With HSE06, we obtain for SrTe3O8 [C2/c] a computed least direct gap of 3.91 eV, a computed band gap with spin-orbit coupling of 3.83 eV and a computed least direct gap with spin-orbit coupling of 3.87 eV.
Calculations on C3H8NO6PZn [P21/c] with HSE06 yield a computed least direct gap of 6.84 eV and a computed band gap with spin-orbit coupling of 6.77 eV.
With HSE06, we obtain for C10H10Cu3N4O12 [P21/c] a computed least direct gap of 3.62 eV.
Calculations on Ba4Fe3S6F4 [Pnma] with HSE06 yield a computed least direct gap of 2.13 eV.
With HSE06, we obtain for GeS [Pmma] a computed least direct gap of 0.80 eV, a computed band gap with spin-orbit coupling of 0.63 eV and a computed least direct gap with spin-orbit coupling of 0.80 eV. Experiment gives GeS (Pnma) a smallest direct gap of 1.6 eV (single crystal, room-temperature absorption). Experiment gives GeS (orthorhombic) a band gap of 1.6 eV (indirect).
With HSE06, we obtain for TlV5S8 [Cm] a computed least direct gap of 1.47 eV and a computed band gap with spin-orbit coupling of 1.39 eV.
Calculations on BeAl2Se4 [I-4] with HSE06 yield a computed least direct gap of 3.33 eV, a computed band gap with spin-orbit coupling of 3.20 eV and a computed least direct gap with spin-orbit coupling of 3.20 eV.
Calculations on SrAl2O4 [P21] with GW (G₀W₀@r2SCAN) yield a computed least direct gap of 7.41 eV, a quasiparticle weight at valence top of 0.80, a quasiparticle weight at conduction bottom of 0.87, a computed band gap with spin-orbit coupling of 7.33 eV and a computed least direct gap with spin-orbit coupling of 7.41 eV. In experiments on it, the optical gap is 6.5 eV (onset of fundamental absorption in VUV spectra).
With HSE06, we obtain for TlSe-type KInS2 [I4/mcm] a computed least direct gap of 3.26 eV and a computed band gap with spin-orbit coupling of 3.24 eV.
With HSE06, we obtain for C17H17ClIN3O [Cc] a computed least direct gap of 3.63 eV, a computed band gap with spin-orbit coupling of 3.35 eV and a computed least direct gap with spin-orbit coupling of 3.37 eV.
With r²SCAN, we obtain for Cs2Au2Hg [C2/c] a computed least direct gap of 0.40 eV and a computed band gap with spin-orbit coupling of 0.20 eV.
With HSE06, we obtain for Gd4Si2O7S3 [I41/amd] a computed least direct gap of 3.39 eV.